We ran LDA on layered perovskite Nb2LaLiO7 (I-4m2) (remark: doubtful: it includes the strain energy of another functional's geometry) and found that its formation energy per atom is -3.20 eV/atom. When the niobium molybdenum carbide NbMoC2 (Pmm2) is calculated with GGA-PBEsol, the cell volume per atom is 10.7 Å³ per atom. We ran PBE+U on Ba2GdTaO6 (I4/m) and found that its cell volume per atom is 15.7 Å³ per atom. When AlGaNSb (Pmm2) is calculated with GGA-PBEsol, the bulk modulus B0 is 79 GPa. We ran rev-vdW-DF2 on GaBAsBi (R3m) and found that its formation energy per atom is 0.22 eV/atom. When the cesium rubidium iron arsenide CsRbFe4As4 (Cmmm) ((100) in-plane biaxial strain of -3.6%) is calculated with GGA-PBEsol, the total magnetic moment per atom is 0.30 μ_B/atom. When a nanosheet of ordered W0.5Mo0.5Te2 (uniaxial Δa/a0 = -1%, with a the shortest lattice vector) is calculated with GGA-PBE (remark: doubtful: it includes the strain energy of another functional's geometry), the E_strained − E_unstrained is 3.581 meV/atom. When ordered AlP0.25As0.75 (Pmm2) ((001) in-plane biaxial strain of +0.75%) is calculated with GGA-PBE, the mh* (harmonic average over directions) is 0.262 m_0. When the titanium palladium germanide TiPdGe (P-62m) is calculated with GGA-PBE, the DOS within ~0.2 eV of EF is 0.480 states/eV per atom. We ran r²SCAN+D3(BJ) on the hafnium chloride HfCl3 (P6_3/mcm) (pressurized to 2 GPa) and found that its cell volume per atom is 23.3 Å³ per atom. We ran LDA on the magnesium cadmium mercury selenide Mg2CdHg2Se5 (I-4m2) and found that its conduction-band effective mass is 0.05 m_0. We ran r²SCAN+D3(BJ) on BAl3P2As2 (P3m1) and found that its formation energy per atom is -0.40 eV/atom. When a nanosheet of Ga2Te2ClI (ε_biax = +3% in plane) is calculated with PET-MAD-S 1.6 (machine-learned potential), the E_strained − E_unstrained is 9.983 meV/atom and the average in-plane stress σ2D (+ tensile, − compressive) is 1.182 N/m. When ZnPb2STe2 (P3m1) is calculated with GGA-PBEsol, the theoretical lowest direct bandgap is 0.891 eV. We ran WC on delta-WN (P-6m2) ((0001) in-plane biaxial strain of -1%) and found that its DOS within ~0.2 eV of EF is 0.478 states/eV per atom, its avg. Fermi velocity vF is 7.553 10⁵ m/s, its E_strained − E_unstrained is 4.548 meV/atom and its average in-plane stress (tensile positive) is -7.200 GPa. When intermetallic MgCo6Ga6 (P6/mmm) is calculated with GGA-PBE, the DOS within ~0.4 eV of EF is 0.940 states/eV per atom, the spin polarisation in the vicinity of the Fermi level is -52.53 % and the highest spin moment of any atom is 0.606 μ_B. We ran RPBE on the yttrium palladium gallium oxide YPdGaO4 (I4mm) (remark: doubtful: it includes the strain energy of another functional's geometry) and found that its formation energy per atom is -1.71 eV/atom. When Mo3TaS8 (P-6m2) (on the lattice of Mo3VS8) is calculated with PBE+D3(BJ), the avg. NN distance rNN is 2.407 Å and the ⟨dNN⟩ (Ta site, 6-fold coordination) is 2.435 Å. We ran HSE06@PBE on the zirconium tin nitride Zr3Sn3N8 (R3) and found that its theoretical bandgap energy is 2.02 eV. We ran LDA on W2SeTe3 (C2/m) and found that its mh* (harmonic average over directions) is 1.368 m_0, its polycrystalline shear modulus in the Voigt-Reuss-Hill approximation is 43.38 GPa, its Hill-averaged Young's modulus is 103.0 GPa, its maximum phonon frequency at Γ (simulation cell) is 264.1 cm^-1, its energy relative to the Imm2 ordering with 36% unlike pairs is -2.179 meV/atom and its νH is 0.187. When Al2Ga3As3Sb2 (I-4m2) (pressurized to 6 GPa) is calculated with CHGNet 0.3.0+D3(BJ) (machine-learned potential) (remark: doubtful: it relaxed to a cell whose proportions differ from the given one's by over 8%; without LO-TO splitting), the highest phonon wavenumber at q = 0 (without LO–TO splitting) is 333 cm^-1. We ran MACE-MPA-0 (machine-learned potential) on CaAgAs (P63/mmc) and found that its polycrystalline shear modulus in the Voigt-Reuss-Hill approximation is 25.99 GPa, its Hill-averaged Young's modulus is 66.68 GPa, its elastic stiffness c11 is 113.0 GPa, its elastic stiffness c12 is 55.63 GPa, its elastic stiffness c13 is 29.93 GPa and its elastic stiffness c33 is 52.30 GPa. We ran PBE+U on KCuNiO2 (Cmcm) and found that its formation energy per atom is -0.92 eV/atom. We ran GGA-PBEsol on Mg2SrCO (P3m1) and found that its crystallographic density Dx is 3.523 g/cm^3, its avg. NN distance rNN is 2.316 Å, its lattice parameter along the a axis is 3.735 Å, its cell parameter along the c axis is 6.409 Å and its average Mg-site bond length (first coordination sphere) is 2.228 Å. We ran PBE0@PBE on AlPO4 (I-4) and found that its theoretical bandgap energy is 8.33 eV. When AlPO4 (phase not stated) is measured, the optical gap is 8.1 eV. When AlTi6SiC4 (P-6m2) is calculated with TPSS (remark: doubtful: it includes the strain energy of another functional's geometry), the formation energy per atom is -0.91 eV/atom. We ran GGA-PBEsol on ordered Ge0.75Si0.25 (P-6m2) (remark: doubtful: the gap is so narrow that the bands may be crossed or inverted) and found that its theoretical lowest direct bandgap is 0.248 eV. When cubic diamond (C) (pressurized to 8 GPa) is calculated with GGA-PBEsol, the lattice parameter along the a axis is 3.535 Å, the crystallographic density Dx is 3.613 g/cm^3, the avg. NN distance rNN is 1.531 Å and the ⟨dNN⟩ (C site, 4-fold coordination) is 1.531 Å. Experiment gives C (diamond, Fd-3m) at ambient pressure a = 3.567 Å (298 K, natural specimen, X-ray diffraction) and a density of 3.51 g/cm³ (type IIa). We ran PET-MAD-S 1.6+D3(BJ) (machine-learned potential) on LiH (Fm-3m) and found that its cell volume per atom is 7.6 Å³ per atom. In experiments on it, the volume is 8.16 Å³/atom (diffraction). When paraelectric LiNbO3 (R-3c) (at 16 GPa) is calculated with SevenNet-0+D3(BJ) (machine-learned potential), the cell volume per atom is 9.9 Å³ per atom. When LiNbO3 (R-3c) at ambient pressure is measured, the volume is 10.29 Å³/atom (diffraction). We ran GGA-PBE on zinc-blende AlN and found that its εs is 8.6. In the lab, AlN (F-43m) shows a static permittivity of 8.07 (film, from the ellipsometric dielectric function). We ran SevenNet-0 (machine-learned potential) on a nanosheet of SnSSe (remark: without LO-TO splitting) and found that its highest phonon wavenumber at q = 0 (without LO–TO splitting) is 257 cm^-1.